Calculations on the (001) surface of Ni3Sn4 in C2/m (15.0 Å film) with r2SCAN yield a density of electronic states g(E) within roughly 0.2 eV on either side of the Fermi level of 0.518 states/eV per atom.

Calculations on CoCu2 in Fm-3m with PBE yield an E_form of 0.66 eV atom⁻¹.

With PBEsol, we obtain for NaLiS3 in #36 a volume per atom of 19.6 A^3/atom.

Calculations on inverse Heusler Mn2CoSi with PBE yield a magnetic moment per atom of 0.75 μ_B/atom.

Calculations on Si_C^{×} (site 2 of 3) in Si5C3Ge2 in #156 (30-atom host supercell) with PBE yield an average outward breathing displacement of the defect's nearest neighbours of 0.292 Å and a maximum change in position of a host atom of 0.514 Å.

With PBEsol, we obtain for In substituting for Sn (site 1 of 4) in Sn4GeSi3 in R3m (under +1% of biaxial strain in the (0001) plane, 6.25% In) a density of electronic states g(E) within roughly 0.4 eV on either side of the Fermi level of 0.208 states/eV per atom.

With r2SCAN, we obtain for W2MoSi6 in #21 a volume per atom of 13.4 A^3/atom.

With r2SCAN, we obtain for ZnGePAs in #160 a density of electronic states g(E) within roughly 0.4 eV on either side of the Fermi level of 0.209 states/eV per atom.

Experiment gives MnSe2 (pyrite, Pa-3) an ordered moment of 5 μB (for Mn). Calculations on MnSe2 (manganese diselenide) in #205 with PBEsol (remark: not the ground state) yield a density of electronic states g(E) within roughly 0.4 eV on either side of the Fermi level of 0.735 states/eV per atom, an electron spin polarization in an energy window around E_F of -86.81 % and a max. atomic spin moment m_s of 1.113 Bohr magnetons.

When undoped MnCr2O4 (Fd-3m) is measured, the band gap is 2.5 eV (single crystal, 10 K, optical conductivity onset from reflectivity). Calculations on Sn_Cr in MnCr2O4 (manganese chromite) in #109 (site fraction 1/8) with vdW-DF-cx (remark: doubtful: the moment doesn't fit the electron count, so bands are partly filled on this k-mesh) yield a calculated widest band gap in the vicinity of the Fermi level of 0.998 eV and a calculated highest occupied to lowest unoccupied eigenvalue gap of 0.000 eV.

Calculations on L10 AgPd in P4/mmm with PBE yield a density of electronic states g(E) within roughly 0.4 eV on either side of the Fermi level of 0.569 states/eV per atom, a G_VRH of 39.19 GPa, an E_VRH of 106.5 GPa, an ω_max(Γ) of the simulation cell of 186.0 cm-1, an enthalpy of mixing ΔH_mix with respect to pure Fm-3m silver and Fm-3m palladium of -40.44 meV per atom and a Poisson's ratio (Hill) of 0.359.

With HSE06@PBE, we obtain for SnPtS4 in #12 a calculated band gap of 1.62 eV.